DFT results

Ge₂BiSbTeSe₄ [Cm] | r²SCAN (remark: doubtful: it includes the strain energy of another functional's geometry) | energy relative to the composition-weighted average of Ge₂BiSbTe₅ and Ge₂BiSbSe₅ in their Cm forms: 10.26 meV per atom
Ta₄N₅ [I4/m], (0 0 1) facet, 4.3 Å film | PBE | surface energy γ: 1.30 J m⁻²
HfTa3 [Cmmm], (010) surface, 7.1 Å film | PBEsol | electron work function: 4.65 eV
ordered AlP₀.₅As₀.₅ [R3m], S-for-P substitution (S_P), 1 in 7 | PBE | substitution energy: 0.51 eV
Ba₂FeNbO₆ [P4/mmm], La-for-Ba substitution (La_Ba), 25% La | PBEsol (remark: not the ground state) | DOS near EF (about ±0.4 eV): 0.252 states/eV per atom | spin polarization near EF: -47.36 % | total spin magnetic moment of the cell: 7.906 μB | maximum site-projected spin moment: 3.230 μB
ordered Hf₀.₅Zr₀.₅SiO₄ [I-4], F-for-O substitution (F_O) (site 1 of 2), 1 in 16 | SevenNet-0 (machine-learned potential) | substitution energy: 0.74 eV
rutile CrO2 [P42/mnm], (100) surface, 11.0 Å film | PBEsol | mean nearest-neighbor separation: 1.841 Å | z_max − z_min of the slab's atomic positions: 10.63 Å | shortest interatomic distance d_min: 1.759 Å
ordered In₀.₅Ga₀.₅Se [P-3m1], sheet, 1 layer | PBE+D3(BJ) | cleaving energy: 0.30 J m⁻²
ThB₁₂ [Fm-3m], (0 0 1) facet, 3.8 Å film | r2SCAN+SOC (remark: doubtful) | DOS near EF (about ±0.2 eV): 0.135 states/eV per atom
TaNbO₅ [Pm], Ru-for-Ta substitution (Ru_Ta), under +2.4% of biaxial strain in the (001) plane (on the ordered crystal's own axes), 1 in 4 | r²SCAN (remark: doubtful) | substitution energy: 8.09 eV
Ta₂S₅ [C2/m], sheet, 1 layer | LDA | ionisation energy: 6.08 eV
ordered W₀.₅Mo₀.₅Te₂ [Pmn2₁] | optB88-vdW | DOS near EF (about ±0.4 eV): 0.332 states/eV per atom
Rb₂PdC₂ [P-3m1], (11-20) facet, 8.2 Å film | PBE | electron affinity χ: 1.91 eV
Ga2PN [P-4m2] | PBE | cell volume per atom: 16.0 Å^3/atom
YIn₃, (111) film, about 10 Å thick, with Tl for the outermost In | PBE (remark: doubtful) | DOS near EF (about ±0.2 eV): 0.552 states/eV per atom
SnGe₂SeTe₂ [P3m1] | LDA+SOC (remark: doubtful: it includes the strain energy of another functional's geometry) | formation energy per atom: -0.18 eV/atom
wolframite InTaO4 [P2/c], (010) surface, 5.8 Å film | PW91 | surface energy γ: 0.74 J m⁻²
TaMoCN [P3m1] | PBEsol | cell volume per atom: 10.5 Å^3/atom
PtSn₄ [Ccce], (1 1 0) facet, 8.3 Å film | LDA | mean nearest-neighbor separation: 2.673 Å | z_max − z_min of the slab's atomic positions: 7.320 Å | shortest interatomic distance d_min: 2.649 Å
AgCuBr2 [P3m1] | PBEsol | calculated min. direct gap: 0.278 eV
CaF2-type NiSi₂, (1 1 1) facet, 15.7 Å film | PBE | surface energy γ: 1.02 J m⁻²
ordered GaP₀.₄As₀.₆ [R3m], (11-20) facet, 4.0 Å film | LDA (remark: doubtful: it includes the strain energy of another functional's geometry) | surface energy γ: 0.68 J m⁻²
Li3Ag [Fm-3m] | LAK | DOS near EF (about ±0.4 eV): 0.338 states/eV per atom
LuAl₃ [P6₃/mmc] | r2SCAN+SOC | DOS near EF (about ±0.4 eV): 0.328 states/eV per atom
ordered Zr₀.₅Ti₀.₅Si [Pmc2₁], Al-for-Si substitution (Al_Si) (next to 2 Si, 3 Ti and 4 Zr), 1 in 16 | MACE-MPA-0 (machine-learned potential) | substitution energy: 0.94 eV
ThAu₂ [P6/mmm] | PBEsol | DOS near EF (about ±0.4 eV): 0.663 states/eV per atom
V2TaMoC4 [C2/m] | r²SCAN | DOS near EF (about ±0.2 eV): 0.436 states/eV per atom
ordered MgSn₀.₅Si₀.₅O₃ [R3], Cu-for-Mg substitution (Cu_Mg) (site 1 of 2), 1 in 8 | PBEsol | lattice parameter a: 5.041 Å | unit-cell edge length c: 13.63 Å | mean distance between the dopant and its 6 nearest neighbours: 2.122 Å | ΔV/V (per-atom volumes): 0.003 %
rocksalt KCl, (0 0 1) facet, 12.5 Å film | PBE0@PBE | calculated min. direct gap: 7.029 eV; vs experimental value: bulk KCl (Fm-3m): band gap 8.7 eV
ordered In₀.₈Al₀.₂P [Cm], neutral P-site vacancy (V_P) (site 2 of 5), 30-atom cell | LDA | calculated largest eigenvalue gap in the neighborhood of the Fermi level: 0.247 eV | calculated occupied-unoccupied gap: 0.000 eV; vs experimental value: In0.8Al0.2P (P63mc): band gap 1.8 eV (nanostructure, 300 K, broad cathodoluminescence peak assigned to the shell)
ordered W₀.₂₅Mo₀.₇₅Te₂ [Pmm2], neutral Te-site vacancy (V_Te) (site 2 of 4), 24-atom cell | r2SCAN+rVV10 | mean outward relaxation of the nearest neighbours around the defect: -0.075 Å | maximum host-atom displacement Δr_max: 0.091 Å
ordered Zr₀.₇₅Ti₀.₂₅Li [I4mm] | PW91 | polycrystalline longitudinal sound velocity: 3.929 km s⁻¹ | polycrystalline shear wave velocity: 2.184 km s⁻¹ | Debye temperature from elastic wave velocities: 263.2 K